With GGA-PBEsol, we obtain for CuAlGaO₄ [Imma, orthorhombic] a cell volume per atom of 9.9 Å^3/atom.
With PBEsol+SOC, we obtain for CuMnAs [P4/nmm, tetragonal] (remark: not the ground state) a density of electronic states g(E) within roughly 0.2 eV on either side of the Fermi level of 0.644 states/eV per atom, a maximum site-projected spin moment of 2.784 μ_B and a largest orbital moment magnitude on any atom of 0.015 μ_B. When CuMnAs (tetragonal Cu2Sb type, P4/nmm) is measured, the ordered moment is 3.6 μB (film, for Mn, 300 K, neutron diffraction).
With r²SCAN, we obtain for Cr₂MoFe [Fm3̄m, cubic] (remark: not the ground state; doubtful) an enthalpy of formation of 0.29 eV atom⁻¹.
With DFT-LDA, we obtain for WPtNi [P4/nmm, tetragonal] a total magnetic moment per atom of 0.16 μ_B/atom.
With r²SCAN, we obtain for zinc-blende BP [F4̄3m, cubic] a unit cell dimension a of 4.537 angstrom, a calculated density of 2.973 g/cm^3, a mean nearest-neighbour distance of 1.964 angstrom, a minimum first-shell distance around B of 1.964 angstrom and a distance from B to its farthest first-shell neighbor of 1.964 angstrom. When it is measured, a = 4.54 Å (cubic) and the density is 2.971 g/cm³.
With r2SCAN+rVV10, we obtain for HfZr₃CN₃ [Pm3̄m, cubic] a calculated energy band gap of 0.00 eV.
Calculations on MgCd2S3 [P-3m1] (+4.5% biaxial strain in the (0001) plane, other dimensions held) with r²SCAN yield a lowest zone-center optical phonon frequency (negative if imaginary) of 43.92 1/cm, an average high-frequency dielectric constant of 6.777 and a direction-averaged n(0) of 2.603.
With TM, we obtain for ordered Al₀.₇₅Ga₀.₂₅N [P6₃mc, hexagonal] (remark: doubtful: it includes the strain energy of another functional's geometry) an energy of mixing ΔE_mix (reference states: AlN and GaN, both in space group P63mc) of 0.341 meV atom⁻¹.
Calculations on Co₈Sn [I4/mmm, tetragonal] with GGA-PBEsol yield a total magnetic moment per atom of 1.25 μ_B/atom.
Calculations on ScSb [P6₃/mmc, hexagonal] (at 1 GPa) with GGA-PBEsol yield a product of resistivity and electron mean free path in the ab plane of 33.85 10⁻¹⁶ Ω m² and an out-of-plane (c-axis) ρλ product of 52.45 10⁻¹⁶ Ω m².
Calculations on Ta3Mo3Sb2 [R32] (on the lattice of V3Mo3Sb2) with PBEsol+DMFT yield a largest lasting magnetic moment of any d shell in the paramagnetic regime of 0.088 μ_B, a max. instantaneous d moment of 1.708 μ_B and a quasiparticle mass enhancement 1/Z of 1.060.
Calculations on Li₂Mg₂TlGaO₆ [C2, monoclinic] (+0.75% biaxial strain in the (001) plane) with GGA-PBEsol yield a cell volume per atom of 10.0 Å^3/atom.
Calculations on Pb₃STeSe [Cmcm, orthorhombic] with TASK yield an electron effective mass m* of 0.21 m_0.
Calculations on InB4P5 [Imm2] with DFT-LDA yield a cell volume per atom of 13.3 Å^3/atom.
With r²SCAN, we obtain for LiIrS2 [P63/mmc] a cell volume per atom of 16.9 Å^3/atom.
With BEEF-vdW, we obtain for GaSb [R3̄m, rhombohedral] (-2% uniaxial strain along [0001]) a cell volume per atom of 30.6 Å^3/atom.
With HSE, we obtain for Ba₂CaRuO₆ [I4/m, tetragonal] (remark: not the ground state) an enthalpy of formation of -2.18 eV atom⁻¹.
Calculations on PtTe2 [P-3m1] with vdW-DF-C09 (remark: without LO-TO splitting) yield a highest optical phonon frequency at Γ of 166 1/cm.
Calculations on Ag₂GaAlS₄ [I4̄, tetragonal] with GGA-PBEsol yield a low-frequency dielectric constant of 9.1.
Calculations on ordered Na₀.₂₅K₀.₇₅Br [Cmmm, orthorhombic] with DFT-LDA yield a harmonic mean of the directional hole effective masses of 1.050 m_0.
With DFT-LDA, we obtain for SiAs [I4mm, tetragonal] (remark: without LO-TO splitting) a highest optical phonon frequency at Γ of 332 1/cm.
Calculations on BaLi2HfSe3S [Cm] with r²SCAN yield a calculated minimum vertical band gap of 3.011 eV.
Calculations on Mg3NiO4 [Pm-3m] with r2SCAN+rVV10 yield a total magnetic moment per atom of 0.00 μ_B/atom.
Calculations on YTl₂BiSe₄ [P2/m, monoclinic] with GGA-PBEsol (remark: doubtful: the gap is so narrow that the bands may be inverted) yield a harmonic mean of the directional hole effective masses of 0.311 m_0.